Simulation summary

Task: estimate the PBEsol result for Ge in P43212 (+3% biaxial strain in the (100) plane).
Answer: theoretical energy gap 0.2 eV

Q: What does HSE06 give for LiCoC4O4 in P-43m (at 4 GPa)?
A: The theoretical energy gap is 5.5 eV.

When MgGeO3 (Pbca) is measured, the optical gap is 5.68 eV (polycrystal, 295 K, diffuse reflectance).
Task: estimate the PBEsol result for ilmenite-type magnesium metagermanate.
Answer: theoretical energy gap 3.9 eV

Q: What does evGW0@r²SCAN give for Cu2MoO4 in No. 15?
A: The theoretical energy gap is 1.9 eV.

Q: What does PBEsol give for Cu2ZnSnS4 in Pmn21 (+2.4% biaxial strain in the (010) plane)?
A: The theoretical energy gap is 0.0 eV.

Task: estimate the HSE06 result for Ti2NbCu12 in I4/m.
Answer: theoretical energy gap 0.0 eV

In experiments on Bi2O3 (phase not stated), the band gap is 2.8 eV (n-type).
Q: What does vdW-DF-cx give for ε-bismuth oxide in No. 56?
A: The theoretical energy gap is 2.3 eV.

Task: estimate the SG4 result for Al7P2As3Bi2 in No. 160.
Answer: theoretical energy gap 0.0 eV

Task: estimate the HSE06+D3 result for C2H8N2 in P21/c.
Answer: theoretical energy gap 5.8 eV

Q: What does HSE06 give for MgVO3 in No. 148 (spins ferromagnetic)?
A: The theoretical energy gap is 2.5 eV.

Task: estimate the HSE06 result for Zn2SnSiP4 in I-4.
Answer: theoretical energy gap 2.0 eV

Task: estimate the optB88-vdW result for marcasite FeS2 in Pnnm (+2.4% uniaxial strain along [010], other dimensions held).
Answer: theoretical energy gap 0.8 eV

Q: What does AM05 give for SiGe7 in No. 115 (+1.5% uniaxial strain along [001]) (remark: doubtful: the gap is so narrow that the bands may be crossed or inverted)?
A: The theoretical energy gap is 0.1 eV.

Task: estimate the LDA result for FeCoIn in P3m1.
Answer: theoretical energy gap 0.0 eV

Q: What does r2SCAN give for Ca2ZrO4 in No. 139 (on the lattice of Ca2MoO4)?
A: The theoretical energy gap is 4.2 eV.

Q: What does HSE06 give for TaWB in No. 127?
A: The theoretical energy gap is 0.0 eV.